| formula | space group | system | method | remark | result | measured |
|---|---|---|---|---|---|---|
| orthorhombic barium nickel fluoride BaNiF4 | Cmc2_1, orthorhombic | - | r2SCAN+U | - | atomic volume 14.6 Å³/atom | volume = 14.59 Å³/atom (296 K, diffraction) |
| hexagonal intermetallic Nb2Fe3Ir | P6_3/mmc, hexagonal | - | r2SCAN | - | formation energy -0.21 eV/atom | - |
| cubic As3 In4 N1 | P-43m, cubic | - | r2SCAN | - | minimum anti-site pair energy 2.43 eV | - |
| BaMg40Zn7N32 | Imm2 | (011) surface | r2SCAN | perhaps lowered by a distortion | surface energy per unit area 1.33 J/m² | - |
| orthorhombic tantalum platinum telluride TaPtTe5 | Cmcm, orthorhombic | - | r2SCAN+rVV10 | - | formation energy -0.39 eV/atom | - |
| monoclinic strontium tantalum nitride Sr2TaN3 | C2/c, monoclinic | - | r2SCAN | - | mass per unit volume 6.20 g/cm3; energy above the lowest-energy combination of other phases -156 meV atom⁻¹; energy of cohesion 5.68 eV/atom | - |
| O3-NaCoO2 | - | - | r2SCAN+rVV10, averaged at 300 K | - | average hole effective mass 4.51 m0 | - |
| hexagonal zirconium lead telluride Zr5Pb3Te(11-22) surface | P6_3/mcm, hexagonal | - | the study of a molecule's splitting in DFT (r2SCAN, on a path from the gas that only a learned potential relaxed) | on (11−22) | r²SCAN barrier height Eb for dissociative chemisorption of gaseous H2 0 eV | - |
| chalcopyrite CuGaTe2 | - | - | the study of doping limits (r2SCAN+rVV10, against HSE06's band edges) | - | p-type Fermi-level pinning energy above the valence-band maximum -0.41 eV; n-type doping limit (E_CBM − EF) 0.76 eV; higher of the two doping limits, each measured into the gap from its band edge 0.76 eV | - |
| monoclinic potassium gallium selenide K3GaSe3 | P2_1/c, monoclinic | - | r2SCAN+rVV10 | - | atomic volume 30.3 Å³/atom | - |
| Ba2O(SO4) | C2/m | - | r2SCAN | - | atomic volume 17.7 Å³/atom | - |
| rhombohedral mercury indium telluride HgIn2Te | R-3m, rhombohedral | - | r2SCAN+rVV10 | - | shear modulus μ 16 GPa; E 42 GPa | - |
| triclinic lead cadmium beryllium oxide PbCd16Be7O24 | P1, triclinic | spin-unpolarized | r2SCANh | - | formation energy -1.63 eV/atom | - |
| MnPd6Bi | P4/mmm | - | r2SCAN | the magnetic order is undecided | maximum local magnetic moment 4.24 μ_B; volume magnetization μ0M 0.44 T; modulus of the electron spin polarization P(EF) 19 %; min(E_non-FM) − EFM 1 meV per magnetic atom | - |
| Cu3AsTe4 | I-42m | - | r2SCAN+rVV10 | - | mass per unit volume 6.17 g/cm3; energy above the lowest-energy combination of other phases 9 meV atom⁻¹; energy of cohesion 3.21 eV/atom; DOS at the Fermi level 0.28 per eV per atom | - |
| orthorhombic ruthenium silicide RuSi2 | Cmce, orthorhombic | - | r2SCAN | - | calculated energy gap 0.79 eV | - |
| D019 Fe3Ga | - | - | PBEsol | - | compression modulus 168 GPa | - |
| orthorhombic Ge1 O4 Sr2 | Pna2_1, orthorhombic | - | HSE06 | - | calculated Eg (direct) 5.44 eV; calculated band gap including spin-orbit coupling 5.44 eV; mass per unit volume 4.93 g/cm3; energy above the lowest-energy combination of other phases -44 meV atom⁻¹ | - |
| CrIr7N16 | P1 | - | r2SCAN | - | mass per unit volume 12.33 g/cm3; energy above the lowest-energy combination of other phases 323 meV atom⁻¹; energy of cohesion 5.16 eV/atom; DOS at the Fermi level 0.13 per eV per atom | - |
| Ruddlesden-Popper SrNdCoO4 | I4mm, tetragonal | - | r2SCAN | - | high-frequency dielectric constant 6.11; lowest optical phonon frequency at Γ 119 cm-1; highest Γ-point phonon frequency including LO–TO splitting 695 cm-1 | - |
| monoclinic intermetallic CaY5 | Cm, monoclinic | - | LDA | - | atomic volume 30.7 Å³/atom | - |
| orthorhombic ordered BaGa0.5Al0.5 | Cmcm, orthorhombic | - | r2SCAN | - | mass per unit volume 4.90 g/cm3; energy above the lowest-energy combination of other phases 39 meV atom⁻¹; energy of cohesion 2.97 eV/atom; DOS at the Fermi level 0.84 per eV per atom | - |
| rhombohedral Ag6 O8 Te1 | R-3, rhombohedral | - | r2SCAN | - | mass per unit volume 7.20 g/cm3; energy above the lowest-energy combination of other phases 42 meV atom⁻¹; energy of cohesion 3.19 eV/atom | - |
| cubic zirconium gold phosphide Zr26AuP27 | Fm-3m, cubic | - | r2SCAN | - | atomic volume 18.6 Å³/atom | - |
| 6H-BaTcO3 | P6_3/mmc, hexagonal | - | r2SCAN | - | calculated energy gap 1.54 eV | - |
| orthorhombic palladium boride Pd2B(110) surface | Pnnm, orthorhombic | - | PBEsol | - | work function Φ 4.50 eV | - |
| orthorhombic intermetallic Nd3Ni2Sn7(100) surface | Cmmm, orthorhombic | spin-unpolarized | r2SCAN | - | work function Φ 4.00 eV | - |
| dolomite-type SrMg(CO3)2 | - | - | r2SCAN | - | atomic volume 11.5 Å³/atom | - |
| In3GaBi4 | P-43m | - | the RPA on formation and cohesion (on r2SCAN's orbitals) | - | formation energy in the random phase approximation 0.08 eV/atom; cohesive energy E_coh from ACFDT-RPA 2.45 eV/atom | - |
| beta-Li3AsO4 | - | - | r2SCAN | - | atomic volume 10.4 Å³/atom | - |
| tetragonal ordered Cd0.5Zn0.5S | P-4m2, tetragonal | Na_{Cd} | the study of a defect (r2SCAN, against HSE06's band edges, with one trapped carrier's self-interaction removed) | - | defect formation enthalpy at mid-gap EF under the growth conditions most favourable to the defect 0.49 eV | - |
| monoclinic Ba2 Cl2 Hg1 O2 | C2/m, monoclinic | - | optB86b-vdW | - | total magnetic moment per atom 0.00 Bohr magnetons per atom | - |